MoOF4 (P21/c): theory against experiment

Formation energy
- expt.: -1380 kJ/mol, or -2.384 eV/atom (formation enthalpy)
- calculated, r2SCAN+rVV10: -2.635 eV/atom

Volume
- expt.: 15.25 Å³/atom (diffraction)
- calculated, r2SCAN+rVV10: 14.04 Å³/atom